formula & space group & case & functional & remark & result & experimental value \\
\hline
Cu3TaAs2I2 & Cmm2 & - & LDA+U & - & cell volume per atom 23.5 Å3/atom & - \\
Ga$_{2}$In$_{3}$N$_{4}$As & #44 & - & PBEsol & - & DOS within ~0.2 eV of E$_{F}$ 0.167 states/eV per atom & - \\
Zn2SeTe & R3m & - & r2SCAN & - & average electron effective mass 0.13 m_0 & - \\
KNb$_{4}$O$_{5}$F & #123 & - & SCAN & doubtful: it includes the strain energy of another functional's geometry & enthalpy of formation -2.61 eV/atom & - \\
calcite-type aluminum orthoborate & #167 & +3% biaxial strain in the (0001) plane & PET-OMat-S (machine-learned potential) & - & energy difference ΔE with respect to the unstrained lattice 26.14 meV atom⁻¹; average in-plane normal stress (+ tensile, − compressive) 16.14 GPa & - \\
CdZnTe$_{2}$ & #156 & - & PET-MAD-S 1.6 (machine-learned potential) & - & incompressibility 41 GPa & - \\
Ni$_{2}$GeSi & #26 & +3% uniaxial strain along [001], other dimensions held & MACE-MPA-0 (machine-learned potential) & - & energy difference ΔE with respect to the unstrained lattice 8.230 meV atom⁻¹; uniaxial stress σ (positive in tension) 6.520 GPa & - \\
Ta$_{3}$Nb$_{4}$N$_{7}$ & #12 & - & PBE & - & cell volume per atom 10.9 Å3/atom & - \\
PtAg & Pm & on the lattice of AuAg & RPBE & - & DOS within ~0.2 eV of E$_{F}$ 0.700 states/eV per atom & - \\
yttrium nitride (YN) & #225 & on the lattice of InN & PET-OMat-S (machine-learned potential) & - & Voigt–Reuss–Hill shear modulus 155.4 GPa; VRH Young's modulus 384.6 GPa; stiffness matrix element C11 521.0 GPa; stiffness matrix element C12 105.9 GPa; stiffness matrix element C44 127.9 GPa & - \\
HfZrSnTe6 & P3m1 & - & LDA & - & DOS within ~0.2 eV of E$_{F}$ 0.370 states/eV per atom & - \\
3R-CuRhO$_{2}$ & - & +2.25% shear strain between [0001] and [1-100] & r2SCAN & doubtful & hole conductivity effective mass (directional harmonic mean) 2.102 m_0 & - \\
titanium(IV) chloride (TiCl$_{4}$) & #13 & - & SevenNet-0+D3(BJ) (machine-learned potential) & - & cell volume per atom 24.3 Å3/atom & TiCl4 (P21/c): volume 29.62 Å³/atom (150 K, diffraction) \\
PdNiGeSi & Pmc21 & +2.4% uniaxial strain along [100] & LDA & - & maximum distance from Si to its first-shell neighbors 2.440 Å; mean transverse normal strain -0.910 % & - \\
bismuth monotelluride (BiTe) & #166 & - & PBE+D3(BJ) & - & incompressibility 50 GPa & - \\
ScHS$_{2}$ & #36 & - & PET-OMat-S+D3(BJ) (machine-learned potential) & - & enthalpy of formation -1.34 eV/atom & - \\